Computed values

InAuO in Cmme, at 15 GPa
functional: PW91
DOS near E$_F$ (about ±0.4 eV): 0.147 states/eV per atom

orthorhombic ordered FeS$_{0.5}$Se$_{0.5}$ in I2$_1$2$_1$2$_1$, #24, lattice fixed to that of Mn$_2$SSe
functional: DFT-PBE
remark: doubtful
DOS near E$_F$ (about ±0.4 eV): 1.359 states/eV per atom

orthorhombic WVO$_4$ in Pmn2$_1$, #31, (010)-plane biaxial strain: -1.5%
functional: DFT-PBE
DOS near E$_F$ (about ±0.4 eV): 0.436 states/eV per atom
spin polarization ratio near the Fermi energy: 35.56 %
maximum local spin moment: 1.487 Bohr magnetons
strain energy E$_s$: 4.895 meV atom⁻¹
⟨σ$_∥$⟩ (tension positive): -4.426 GPa

orthorhombic HfZrNb$_2$O$_8$ in Amm2, #38, (001)-plane biaxial strain: -1%
functional: DFT-PBEsol
remark: doubtful: the average over energy may be far from the value at the Fermi level itself, and can even change the other way
DOS near E$_F$ (about ±0.4 eV): 0.581 states/eV per atom

monoclinic Ti$_3$CuAl$_2$ in P2/m, #10, +2.25% [001]/[010] shear strain
functional: DFT-PBEsol
DOS near E$_F$ (about ±0.4 eV): 0.954 states/eV per atom
strain energy E$_s$: 1.546 meV atom⁻¹
shear stress: 1.459 GPa

trigonal Mo$_2$Re$_2$S$_7$Se in P3m1, #156
functional: optB88-vdW
DOS near E$_F$ (about ±0.4 eV): 0.415 states/eV per atom

orthorhombic WMo$_2$VS$_8$ in Imm2, #44
functional: DFT-r2SCAN
DOS near E$_F$ (about ±0.4 eV): 0.243 states/eV per atom

GeSi3C3Sn in P3m1
functional: r2SCAN+rVV10
DOS near E$_F$ (about ±0.4 eV): 0.129 states/eV per atom

hexagonal W$_6$ZnSiSe$_6$ in P$\bar{6}$, #174, +2.25% strain applied along the [0001] axis
functional: DFT-PBE
DOS near E$_F$ (about ±0.4 eV): 0.317 states/eV per atom
strain energy E$_s$: 7.517 meV atom⁻¹
applied uniaxial stress (σ > 0 for tension): 5.644 GPa

rhombohedral ordered Ta$_{0.5}$Nb$_{0.5}$Co$_2$ in R$\bar{3}$m, #166, antiferromagnetic order between adjacent (11$\bar{2}$0) planes
functional: DFT (LDA)
DOS near E$_F$ (about ±0.4 eV): 1.485 states/eV per atom
maximum local spin moment: 0.003 Bohr magnetons

Mn2Fe3Pd7 in Fmmm
functional: DFT-r2SCAN
remark: not the ground state
DOS near E$_F$ (about ±0.4 eV): 0.549 states/eV per atom
spin polarization ratio near the Fermi energy: -52.83 %
maximum local spin moment: 4.103 Bohr magnetons

Nb2Mo2Se7Te in P3m1
functional: r2SCAN+rVV10
DOS near E$_F$ (about ±0.4 eV): 0.373 states/eV per atom

orthorhombic TaW$_2$MoSe$_8$ in Pmm2, #25, (010)-plane biaxial strain: -2%
functional: GFN1-xTB (tight binding)
DOS near E$_F$ (about ±0.4 eV): 0.300 states/eV per atom
strain energy E$_s$: 9.094 meV atom⁻¹
⟨σ$_∥$⟩ (tension positive): -3.886 GPa

orthorhombic Nb$_8$C$_5$N in Cmmm, #65, (010)-plane biaxial strain: -1.5%
functional: DFT-r2SCAN
DOS near E$_F$ (about ±0.4 eV): 0.385 states/eV per atom

Co4B3 in C2/c, at 5 GPa
functional: DFT-r2SCAN
DOS near E$_F$ (about ±0.4 eV): 0.760 states/eV per atom
spin polarization ratio near the Fermi energy: -52.70 %
maximum local spin moment: 1.022 Bohr magnetons

HfV2GeO8 in P-4m2
functional: DFT-PBEsol
DOS near E$_F$ (about ±0.4 eV): 0.315 states/eV per atom
spin polarization ratio near the Fermi energy: 91.64 %
maximum local spin moment: 0.988 Bohr magnetons

hexagonal Lu$_2$CoIn$_3$ in P6$_3$/mmc, #194, +1.2% strain applied along the [0001] axis
functional: DFT-PBEsol
DOS near E$_F$ (about ±0.4 eV): 0.690 states/eV per atom
spin polarization ratio near the Fermi energy: 1.11 %
maximum local spin moment: 0.221 Bohr magnetons
strain energy E$_s$: 1.321 meV atom⁻¹
applied uniaxial stress (σ > 0 for tension): 1.802 GPa

cubic Ag$_3$AsO$_4$ in P$\bar{4}$3n, #218, lattice fixed to that of Ag$_3$PO$_4$
functional: SCAN
DOS near E$_F$ (about ±0.4 eV): 0.262 states/eV per atom

trigonal Au$_4$Cu$_5$Sn$_3$ in P3m1, #156
functional: DFT-PBE
DOS near E$_F$ (about ±0.4 eV): 0.259 states/eV per atom

cubic Pt$_3$ZnO$_4$ in Pm$\bar{3}$n, #223, lattice fixed to that of Pd$_3$ZnO$_4$
functional: DFT-r2SCAN
DOS near E$_F$ (about ±0.4 eV): 0.200 states/eV per atom

ScMn6Sn6 in P6/mmm
functional: DFT-PBE
DOS near E$_F$ (about ±0.4 eV): 0.571 states/eV per atom
spin polarization ratio near the Fermi energy: -15.50 %
maximum local spin moment: 2.330 Bohr magnetons
lab value: ordered moment = 2.19 μB (for Mn, 2 K, neutron diffraction)

trigonal GeGa$_3$SbS$_7$ in P3m1, #156
functional: vdW-DF-cx
DOS near E$_F$ (about ±0.4 eV): 0.113 states/eV per atom

cubic MgCdTi$_4$O$_8$ in F$\bar{4}$3m, #216
functional: DFT-PBEsol
DOS near E$_F$ (about ±0.4 eV): 0.554 states/eV per atom
spin polarization ratio near the Fermi energy: 10.03 %
maximum local spin moment: 0.369 Bohr magnetons

orthorhombic ordered Ta$_{0.25}$Nb$_{0.75}$Co$_3$ in Pmm2, #25, -1.2% strain applied along the [010] axis
functional: DFT-PBEsol
DOS near E$_F$ (about ±0.4 eV): 1.071 states/eV per atom
strain energy E$_s$: 1.934 meV atom⁻¹
applied uniaxial stress (σ > 0 for tension): -4.431 GPa

trigonal K$_4$Ga$_4$SSe$_7$ in P3m1, #156
functional: r2SCAN+D3(BJ)
DOS near E$_F$ (about ±0.4 eV): 0.924 states/eV per atom

Ga2NP in Amm2
functional: r2SCAN+rVV10
DOS near E$_F$ (about ±0.4 eV): 0.081 states/eV per atom

W3VS8 in Pmm2, +1.6% uniaxial strain along [100]
functional: GFN1-xTB (tight binding)
DOS near E$_F$ (about ±0.4 eV): 0.401 states/eV per atom
strain energy E$_s$: 2.233 meV atom⁻¹
applied uniaxial stress (σ > 0 for tension): 2.515 GPa

orthorhombic Fe$_2$CoNi in Pmma, #51, (010)-plane biaxial strain: +3%
functional: DFT-PBEsol
remark: doubtful
DOS near E$_F$ (about ±0.4 eV): 1.098 states/eV per atom
spin polarization ratio near the Fermi energy: -39.00 %

tetragonal FePt$_3$ in P4/mmm, #123
functional: LAK
DOS near E$_F$ (about ±0.4 eV): 0.647 states/eV per atom
maximum local spin moment: 3.622 Bohr magnetons
lab value: FePt3 (Cu3Au type, Pm-3m): ordered moment = 3.3 μB (for Fe, 0 K, saturation moment)

hexagonal Hf$_2$Al$_3$C$_4$ in P6$_3$/mmc, #194
functional: vdW-DF-cx
DOS near E$_F$ (about ±0.4 eV): 0.101 states/eV per atom

cubic Co$_9$S$_8$ in Fm$\bar{3}$m, #225, (110) in-plane biaxial strain of +1.5%, no out-of-plane cell relaxation
functional: DFT (LDA)
DOS near E$_F$ (about ±0.4 eV): 0.452 states/eV per atom

trigonal ordered TiS$_{1.4}$Se$_{0.6}$ in P3m1, #156
functional: PBE+D3(BJ)
DOS near E$_F$ (about ±0.4 eV): 0.261 states/eV per atom